Computed values

Crystal & Theory & ion-clamped dielectric constant & Refractive index (RI) & Linear birefringence & sub-bandgap reflectance & Electronic dipole polarizability [Å³ per formula unit] & observed \\
\hline
vacancy-ordered double perovskite Cs2PtCl6 & HSE & 3.10 & 1.76 & 0.000 & 0.076 & 25.6 & refractive index 1.757 (on a powder) \\